With DFT (r2SCAN), we obtain for Li4CdN2 [R-3m] (remark: doubtful) a formation energy per atom of -0.35 eV atom⁻¹. Calculations on BaSrLuBiO₆ [F-43m] with r2SCANh+SOC yield a calculated VBM–CBM gap of 3.45 eV. Calculations on MgCd₃S₂Se₂ [R-3m] with hybrid DFT (HSE06) yield a calculated VBM–CBM gap of 0.84 eV. With r2SCAN+SOC, we obtain for WMoPtAl₉ [P312] a DOS near EF (about ±0.4 eV) of 0.352 states/eV per atom. With DFT (r2SCAN), we obtain for HfZr₃H₈ [I4/mmm] a DOS near EF (about ±0.4 eV) of 0.211 states/eV per atom, a frequency of the highest optical mode at Γ in the computed cell of 1372 cm^-1 and a mixing enthalpy with respect to I4/mmm ZrH₂ and I4/mmm HfH₂ of -1.469 meV/atom. Calculations on AlGa2NAs2 [Imm2] (+2.25% uniaxial strain along [100]) with r2SCAN+D3(BJ)-ATM yield a V/N of 18.0 Å³ per atom. With PET-MAD-S 1.6+D3(BJ) (machine-learned potential), we obtain for 1T-hafnium(IV) selenide (+0.8% uniaxial strain along [1-100]) a V/N of 25.2 Å³ per atom. With DFT (r2SCAN), we obtain for BaZnSi₃ [I4mm] a V/N of 20.6 Å³ per atom. With hybrid DFT (HSE06), we obtain for alpha-stannous sulfide (+1.5% biaxial strain in the (001) plane) a cell length a of 11.57 Å, a lattice constant b of 4.024 Å, a lattice parameter c of 4.396 Å, a calculated density of 4.893 g cm⁻³, a mean nearest-neighbour distance of 2.611 Å and a d_min(Sn–first shell) of 2.611 Å. In experiments on SnS (Pnma), a = 11.4, b = 4.091, c = 4.21 Å (diffraction, on the paper's own axes). In experiments on unstrained SnS (orthorhombic, Pnma), the density is 5.08 g/cm³. With PET-OMat-S (machine-learned potential), we obtain for BaCd₅ [P6/mmm] a lowest zone-center optical phonon frequency (negative if imaginary) of 18.00 cm^-1. Calculations on Hf₃AgGa₂ [P4/mmm] with optPBE-vdW yield a C33 of 170.5 GPa, a C44 of 71.94 GPa, a ν (Hill average) of 0.314, an aggregate compressional wave velocity VP of 3.891 km s⁻¹, a polycrystalline transverse sound velocity of 2.027 km s⁻¹ and a Debye temperature ΘD from the average sound velocity of 253.8 K. Calculations on Rb2MgHgF6 [Fm-3m] with mBEEF (remark: doubtful) yield a harmonic mean of the directional hole effective masses of 4.399 mₑ. With DFT-PBEsol, we obtain for BaCaAu₂AsP [C2/m] a calculated VBM–CBM gap of 0.00 eV. With hybrid DFT (HSE06), we obtain for TaIr₂Cu [I4/mmm] (+0.8% biaxial strain in the (001) plane) a DOS near EF (about ±0.2 eV) of 0.300 states/eV per atom, a mean carrier speed at the Fermi energy of 8.256 10⁵ m/s, an E_strained − E_unstrained of 1.115 meV/atom and a mean in-plane stress σ∥ (positive = tensile) of 1.517 GPa. With DFT-PBEsol, we obtain for CaCdAl₄ [F-43m] (remark: without LO-TO splitting) a highest optical phonon frequency at Γ of 374 cm^-1. Calculations on Y₂PtCuAl₄ [Amm2] with DFT-PBEsol yield a formation energy per atom of -0.75 eV atom⁻¹.